Computed values

| crystal | space group | system | method | result | experimental value |
|---|---|---|---|---|---|
| Zr5As3O | P63/mcm | - | DFT-PBEsol | mean atomic volume 16.6 Å3/atom | - |
| Fe13Pt3 | Amm2 | - | DFT-r2SCAN | net magnetic moment μ 2.40 Bohr magnetons per atom | - |
| NiRhBi4 | No. 8 | - | r²SCAN+rVV10 | modulus of elasticity in shear 19 GPa; Young's modulus E 51 GPa | - |
| Cu2RhSiSe4 | I-42m | - | DFT-HSE06 | calculated energy band gap 0.84 eV | - |
| (001) Y2CdGa3Ge surface | No. 11 | another cut | DFT-r2SCAN | surface energy per unit area 0.82 J m-2 | - |
| GaSbTe | No. 62 | - | DFT-r2SCAN | bulk modulus B 18 GPa | - |
| (100) TiFeRuSi surface | No. 216 | no spin | DFT-r2SCAN | surface energy per unit area 3.21 J m-2 | - |
| CsBaSrLaMg8Al8N16 | No. 82 | - | DD-r²SCANH with spin-orbit coupling | calculated energy band gap 4.11 eV | - |
| Ta2V4O13 | No. 12 | - | DFT-r2SCAN | ρ_calc 5.39 g/cm³; E_hull (compound itself excluded from the hull) 51 meV/atom; atomisation energy per atom 6.52 eV/atom | - |
| La2CuInS5 | Cmc21 | - | DFT-HSE06 | calculated energy band gap 1.08 eV | - |
| (100) TlIn2F7 surface | No. 71 | - | r²SCAN+rVV10 | surface energy per unit area 0.49 J m-2 | - |
| CaIn2S4 | R-3m | - | HSE06+D3 | mean atomic volume 24.7 Å3/atom | CaIn2S4 (Fd-3m): volume = 22.33 Å³/atom (diffraction) |
| Ti3Ga2Al | P4/mmm | - | DFT-r2SCAN | formation energy -0.50 eV/atom | - |
| ZrNi4Si2 | P42/mnm | (211) surface, no spin | DFT-r2SCAN | workfunction 4.61 eV | - |
| Ni27Os2O30 | P-1 | (010) surface, on: cation | r²SCAN+U | E_ads(CO) on a metal or metalloid ion -1.62 eV | - |
| K2MgS2 | No. 72 | - | DFT-r2SCAN | self-trapping energy EST of a hole 0.29 eV; separation between the STH level and the top of the valence band 1.00 eV | - |
| (001) Ir4GaGe3 surface | No. 6 | - | RPBE | energy of hydrogen adsorption with the revised Perdew–Burke–Ernzerhof (RPBE) functional -0.57 eV; ΔE_OH* (RPBE) -0.13 eV; H adsorption energy minus OH adsorption energy (RPBE) -0.44 eV | - |
| Ti13Pt19N6 | Pm-3m | (110) surface | DFT-r2SCAN | surface energy per unit area 2.07 J m-2 | - |
| Gd3O(CO3)3(OH) | No. 159 | - | DFT-r2SCAN | ρ_calc 5.64 g/cm³; E_hull (compound itself excluded from the hull) 50 meV/atom; atomisation energy per atom 6.25 eV/atom | - |
| Pt3Ga2Si4 | No. 59 | - | DFT-r2SCAN | formation energy -0.55 eV/atom | - |
| Rb2Hf3Te7 | No. 176 | - | DFT-HSE06 | calculated energy band gap 0.98 eV | - |
| M-Nb2O5 | No. 139 | He interstitial defect (He_i) | DFT-r2SCAN | binding energy of a single interstitial He atom -0.06 eV; volume occupied by a single inserted He atom 1.5 Å3; change in total magnetic moment of the cell on adding one He atom 0.00 μB | - |
| LiMgZrTaN4 | No. 5 | - | DFT-r2SCAN | ρ_calc 6.87 g/cm³; E_hull (compound itself excluded from the hull) 18 meV/atom; atomisation energy per atom 5.95 eV/atom | - |
| Yb6Cu22Zn | No. 225 | - | DFT-r2SCAN | modulus of elasticity in shear 43 GPa; Young's modulus E 111 GPa | - |
| Ba5Ta4O15 | No. 166 | ion: Cu, by: interstitial, directions: 1 | HSE06 (on a learned potential's structures, which DFT didn't relax again where its forces were small, with any size correction from that potential's own relaxations, and in HSE06's lattice) | copper interstitial migration energy along the most favorable pathway (HSE06) 2.52 eV | - |
| Li3Ga3SiTe4S4 | No. 81 | - | DFT-r2SCAN | formation energy -0.86 eV/atom | - |
| Cd14TiTe16 | No. 113 | - | r²SCAN+rVV10 | bulk modulus B 36 GPa | - |
| Ba5Sb2O2 | Pbam | - | DFT-r2SCAN | mean atomic volume 33.4 Å3/atom | - |
| (001) Sr2Ru2Al2B surface | No. 139 | - | DFT-r2SCAN | surface energy per unit area 0.32 J m-2 | - |
| Hf7Ti2Tl6 | P-3c1 | - | DFT-r2SCAN | formation energy 0.14 eV/atom | - |
| (101) CaNb3O6 surface | No. 71 | - | DFT-r2SCAN | Ead (intact CH4, r2SCAN) -0.14 eV | - |
| Ag8Hg3Sn4TcTe8Se8 | No. 5 | - | r²SCAN+rVV10 | mean atomic volume 30.1 Å3/atom | - |